Within r2SCAN, AgIn3Sb2Te2 (P-4m2) (biaxially strained by +3% in the (001) plane) is found to have a lattice constant a of 4.747 Å, a lattice constant c of 12.57 Å, a density of 5.574 g/cm³, a mean distance to the nearest neighbour of 2.834 Å, a shortest distance from In to its first shell of neighbours of 2.851 Å and a longest distance from In to its first shell of neighbours of 2.874 Å.
Within PBEsol+DMFT, L12-ordered CoPt3 is found to have a largest lasting moment of a d shell in the paramagnet of 1.759 μB and a largest instantaneous moment of a d shell of 1.986 μB.
Within r2SCAN, Ba2CaAl2As4 (C2/m) is found to have a mean electron mass of 0.31 m_e.
Within r2SCAN+D4+SOC, MgSiPBi (I212121) (remark: doubtful: the gap is so narrow that the bands may be inverted) is found to have a mean electron mass of 0.15 m_e.
Within HSE06, PdNi2Al (P4/mmm) is found to have an elastic constant C13 of 100.5 GPa, an elastic constant C33 of 203.8 GPa, an elastic constant C44 of 82.10 GPa, a largest spin moment on one atom of 0.773 μB, a Poisson's ratio (Hill average) of 0.318 and a longitudinal speed of sound in a polycrystal of 5.420 km/s.
Within HSE06, MgCdSTe (R3m) (+2% biaxial strain in the (0001) plane, other dimensions held) is found to have a calculated band gap of 1.62 eV.
Within LDA, CaCdAsH (P63mc) (+1.5% axial strain in the [11-20] direction) is found to have a calculated band gap of 0.84 eV.
Experimentally, MnPt (P4/mmm) has a volume of 14.66 Å³/atom (diffraction). MnPt (platinum manganese) (P4/mmm) was studied in PBEsol, where its volume equals 13.9 Å³/atom.
wurtsalt ZnZrN2 (P3m1) was studied in RPA@r2SCAN, where its energy of formation equals -1.04 eV/atom.
Within PET-OMat-S (machine-learned potential), Pb4Sn2SeTe5 (P3m1) is found to have an energy of formation of -0.39 eV/atom.
CaAuZn2Pb (I4mm) was studied in r2SCAN, where its volume equals 22.2 Å³/atom.
Zn4SSeTe2 (R3m) was studied in Stillinger-Weber (force field), where its elastic constant C44 equals 27.25 GPa, its Poisson's ratio (Hill average) equals 0.325, its longitudinal speed of sound in a polycrystal equals 5.008 km/s, its transverse speed of sound in a polycrystal equals 2.552 km/s and its elastic Debye temperature equals 291.5 K.
SrPt2In2 (I4/mmm) was studied in PET-OMat-S (machine-learned potential), where its volume equals 23.8 Å³/atom.
Within HSE06, Mg3ZnSi2O8 (Cm) (+3% axial strain in the [001] direction) is found to have a calculated smallest direct gap of 5.551 eV, an energy relative to the unstrained cell of 7.181 meV/atom and a uniaxial stress, positive in tension of 8.614 GPa.
Within PBEsol, K3RbZnAs2 (R3m) (remark: without LO-TO splitting) is found to have a top optical phonon of 323 cm-1.
As measured, MgGeN2 (Pna21) has a band gap of 4.28 eV (film, optical transmittance). Within PBEsol, MgGeN2 (magnesium germanium nitride) (I-42d) (biaxially strained by -1.2% in the (110) plane) is found to have a calculated smallest direct gap of 2.667 eV.
Within LDA, Zr2SiGeO8 (I-4) is found to have an energy of mixing from ZrGeO4 and ZrSiO4 in the I41/a structure of 5.437 meV/atom.
Within rSCAN, AcAg2BSe4 (I222) is found to have a calculated band gap of 0.48 eV.
Within r2SCAN+D3(BJ)-ATM, Tl6Si5 (R-3c) is found to have an energy of formation of 0.52 eV/atom.
Within Stillinger-Weber (force field), Zn4Hg3S6Se (R3m) (P = 1 GPa) is found to have a lowest optical phonon at the zone centre (negative if imaginary) of 26.76 cm⁻¹.
MgCd2Te3 (Cmc21) was studied in HSE06, where its calculated smallest direct gap equals 2.133 eV.
GaAl3N2P2 (P3m1) (biaxially strained by +1.5% in the (0001) plane) was studied in HSE12s, where its calculated smallest direct gap equals 0.208 eV.
FeAgO4 (I-4) was studied in r2SCAN, where its density of states within about 0.2 eV of the Fermi level equals 0.348 states/eV per atom, its spin polarisation near the Fermi level equals 62.03 %, its shear modulus (Hill average) equals 17.03 GPa, its Young's modulus (Hill average) equals 41.87 GPa, its elastic constant C11 equals 81.97 GPa and its elastic constant C12 equals -14.01 GPa.
Within HSE06, VRu2Si (P4/mmm) (remark: doubtful: it includes the strain energy of another functional's geometry) is found to have an energy of formation of -0.67 eV/atom.